Calculated properties

L12 scandium trialuminide
functional: RPBE
volume: 17.7 Å³ per atom

tetragonal Nb5Ge3
functional: revPBE
formation energy: -0.47 eV per atom

tetragonal strontium carbide
functional: r2SCAN meta-GGA
formation energy: -0.14 eV per atom
experiment: formation enthalpy = -0.26 eV/atom (298 K)

thallium vanadium sulfide (Tl3VS4) (space group I-43m, No. 217)
functional: LAK
volume: 29.6 Å³ per atom
experiment: volume = 26.41 Å³/atom (diffraction)

CsCeCdSe3 (space group Cmcm)
functional: vdW-DF2
spin moment of Ce: 1.02 μB

fergusonite LaNbO4 (space group C2/c)
functional: r2SCANh
remark: of the electrons alone, at long wavelengths
refractive index: 2.05
birefringence: 0.0883
experiment: refractive index = 2.094 (fergusonite, single crystal, middle principal value)

Ti2AlN (space group P63/mmc)
functional: r2SCAN0
bulk modulus: 185 GPa
experiment: bulk modulus = 169 GPa (MAX phase)

Heusler Ru2MnSi
functional: BLYP
spin moment of Mn: 2.99 μB

L12 TiRh3
functional: MS2
longitudinal speed of sound: 6.56 km/s
transverse speed of sound: 3.75 km/s
Debye temperature: 513 K
experiment: Debye temperature = 526 K (calorimetric)

ferroelectric sodium nitrite
functional: PBE+D3
calculated band gap: 2.45 eV
experiment: optical gap = 3.14 eV (293 K)

scheelite-type lead molybdate
functional: HSEsol
electronic permittivity: 4.72

γ-silver tungstate (space group Fd-3m, No. 227)
functional: revPBE+D3
remark: D3 may have made this false
lattice constant a: 9.406 Å
experiment: a = 9.335 Å (powder X-ray diffraction)

Al2W3O12 (space group Pbcn)
functional: PBEsol, Reuss's bound, as under hydrostatic pressure
bulk modulus: 52 GPa

delta-titanium hydride
functional: r2SCAN+D4
magnetic moment: 0.07 μB per atom

LuCd4O(BO3)3 (space group Cm, No. 8)
functional: r2SCAN+rVV10
lattice constant a: 7.896 Å
lattice constant b: 15.654 Å
lattice constant c: 3.426 Å
cell angle β: 99.49 degrees

Li2MoO3(TeO3) (space group P21/c, No. 14)
functional: vdW-DF3-opt2
calculated least direct gap: 2.98 eV

Ba3Ta2Se9 (space group P21/c, No. 14)
functional: DFT-LDA
formation energy: -1.30 eV per atom

hexagonal Mn3Ge (space group P63/mmc)
functional: PBE+D3
lattice constant a: 5.107 Å
lattice constant c: 4.168 Å
experiment: a = 5.347 Å (D0_19, composition Mn3.4Ge)

zincblende aluminum arsenide, on the r2SCAN structure
functional: HSE06 hybrid DFT
calculated least direct gap: 2.87 eV
experiment: smallest direct gap = 3.13 eV (Gamma-Gamma)

gurimite (barium orthovanadate)
functional: HSEsol
remark: the highest polar mode's
TO phonon at Γ: 912 cm⁻¹

Tl2SnS3 (space group C2/m, No. 12), on the r2SCAN+rVV10 structure
functional: CAM-B3LYP
calculated least direct gap: 3.97 eV
experiment: band gap = 1.44 eV (monoclinic)

antifluorite Rb2O (space group Fm-3m)
functional: PBE+D3
formation energy: -1.02 eV per atom
experiment: formation enthalpy = -78.9 kcal/mol (marked doubtful in source)

half-Heusler HfPtSn
functional: DFT (PBEsol)
volume: 20.9 Å³ per atom
experiment: volume = 20.94 Å³/atom (diffraction)

merenskyite (palladium ditelluride)
functional: revPBE
lattice constant a: 4.127 Å
lattice constant c: 5.277 Å
experiment: a = 4.037, c = 5.132 Å (merenskyite)